Simulation summary

Na2GeBr2Cl2 [Cmmm, orthorhombic], +3% strain along the [010] axis, no transverse cell relaxation by DFT-r2SCAN (remark: without LO-TO splitting) -> highest-frequency Γ mode without LO–TO splitting 207 1/cm
BaScAl [I4/mmm] by PET-OMAD-S (machine-learned potential) (remark: without LO-TO splitting) -> highest-frequency Γ mode without LO–TO splitting 247 1/cm
SnAg5 [P-62m, hexagonal] by DFT-HSE06 (remark: without LO-TO splitting) -> highest-frequency Γ mode without LO–TO splitting 152 1/cm
VCa2O4 [I4/mmm, tetragonal] by SevenNet-l3i5 (machine-learned potential) (remark: without LO-TO splitting) -> highest-frequency Γ mode without LO–TO splitting 598 1/cm
AlGaAsSb [Pmc21, orthorhombic] by DFT (LDA) (remark: without LO-TO splitting) -> highest-frequency Γ mode without LO–TO splitting 357 1/cm
Zn2HgBeS4 [R3m, rhombohedral] by PET-OMAD-S+D3(BJ) (machine-learned potential) (remark: without LO-TO splitting) -> highest-frequency Γ mode without LO–TO splitting 610 1/cm
wolframite-type TaInO4, +1% biaxial strain parallel to (001), zero out-of-plane strain by HSE12s (remark: without LO-TO splitting) -> highest-frequency Γ mode without LO–TO splitting 833 1/cm [measured: unstrained TaInO4 (P2/c): highest zone-centre phonon = 829 cm⁻¹ (powder, Raman scattering)]
PbAg2S2 [P-3m1] by PET-MAD-S 1.6 (machine-learned potential) (remark: without LO-TO splitting) -> highest-frequency Γ mode without LO–TO splitting 238 1/cm
Ni2Al3 [Immm, orthorhombic] by DFT-HSE06 (remark: doubtful: it relaxed to a cell whose proportions differ from the given one's by over 8%; without LO-TO splitting) -> highest-frequency Γ mode without LO–TO splitting 375 1/cm
inverse perovskite PbSr3O, +2% biaxial strain parallel to (110), zero out-of-plane strain by DFT-r2SCAN (remark: without LO-TO splitting) -> highest-frequency Γ mode without LO–TO splitting 233 1/cm
NdCu2Ge2 [I4/mmm] by DFT-HSE06 (remark: without LO-TO splitting) -> highest-frequency Γ mode without LO–TO splitting 247 1/cm
ordered Mo0.25W0.75O3 [Pm, monoclinic] by DFT-PBEsol (remark: without LO-TO splitting) -> highest-frequency Γ mode without LO–TO splitting 1031 1/cm
RuHf2Si2 [Immm, orthorhombic] by DFT-HSE06 (remark: without LO-TO splitting) -> highest-frequency Γ mode without LO–TO splitting 459 1/cm
VGaF6 [R-3] by DFT-PBEsol (remark: without LO-TO splitting) -> highest-frequency Γ mode without LO–TO splitting 627 1/cm
InCuPdHf [F-43m, cubic], +4.5% biaxial strain parallel to (110) by DFT-PBEsol (remark: without LO-TO splitting) -> highest-frequency Γ mode without LO–TO splitting 174 1/cm
Sn2Cd2P3Sb [C2, monoclinic], +4.5% biaxial strain parallel to (010), zero out-of-plane strain by PET-OMat-S (machine-learned potential) (remark: without LO-TO splitting) -> highest-frequency Γ mode without LO–TO splitting 267 1/cm
ZnAsSe2S [P-1, triclinic] by HSE06+D3(BJ) (remark: without LO-TO splitting) -> highest-frequency Γ mode without LO–TO splitting 429 1/cm
Cu3SrBa2O6 [C2/m, monoclinic], +2.4% biaxial strain parallel to (100) by PET-OMAD-S (machine-learned potential) (remark: without LO-TO splitting) -> highest-frequency Γ mode without LO–TO splitting 404 1/cm
HgZr2N [Cmcm, orthorhombic], in the Zr2ZnN lattice by PET-OMat-S (machine-learned potential) (remark: without LO-TO splitting) -> highest-frequency Γ mode without LO–TO splitting 557 1/cm
TlYSe2 [P63/mmc, hexagonal], +2% biaxial strain parallel to (0001) by DFT-r2SCAN (remark: without LO-TO splitting) -> highest-frequency Γ mode without LO–TO splitting 219 1/cm
AlInSc2N4 [P3m1, trigonal], under 12 GPa by DFT-PBEsol (remark: without LO-TO splitting) -> highest-frequency Γ mode without LO–TO splitting 766 1/cm
PdLaSi [P-6m2, hexagonal] by MACE-MPA-0 (machine-learned potential) (remark: without LO-TO splitting) -> highest-frequency Γ mode without LO–TO splitting 249 1/cm
CdPb4Se5 [R-3m, rhombohedral] by PET-OMAD-S (machine-learned potential) (remark: without LO-TO splitting) -> highest-frequency Γ mode without LO–TO splitting 152 1/cm
ordered SnSe0.75Te0.25 [R-3m, rhombohedral], +1.5% biaxial strain parallel to (0001) by PET-OMat-S (machine-learned potential) (remark: without LO-TO splitting) -> highest-frequency Γ mode without LO–TO splitting 146 1/cm
RbVSe2 [I-4m2] by DFT-r2SCAN (remark: without LO-TO splitting) -> highest-frequency Γ mode without LO–TO splitting 295 1/cm
Ga3BP4 [P-4m2, tetragonal], +2.25% biaxial strain parallel to (001) by DFT-PBEsol (remark: without LO-TO splitting) -> highest-frequency Γ mode without LO–TO splitting 619 1/cm
Ru by N12 (remark: without LO-TO splitting) -> highest-frequency Γ mode without LO–TO splitting 257 1/cm
Al2GaIn3N6 [P3m1, trigonal], -1.2% biaxial strain parallel to (0001) by DFT-r2SCAN (remark: without LO-TO splitting) -> highest-frequency Γ mode without LO–TO splitting 816 1/cm
ScLiSeTe [R3m, rhombohedral] by DFT-PBEsol (remark: without LO-TO splitting) -> highest-frequency Γ mode without LO–TO splitting 291 1/cm
CuPt2Ta [Pmmm, orthorhombic] by DFT-r2SCAN (remark: without LO-TO splitting) -> highest-frequency Γ mode without LO–TO splitting 189 1/cm
Zn5Sr [P6/mmm, hexagonal] by DFT-r2SCAN (remark: without LO-TO splitting) -> highest-frequency Γ mode without LO–TO splitting 207 1/cm
Al3InSb2P2 [P3m1, trigonal], ε_[1-100] = +1.5%, uniaxial by DFT (LDA) (remark: without LO-TO splitting) -> highest-frequency Γ mode without LO–TO splitting 424 1/cm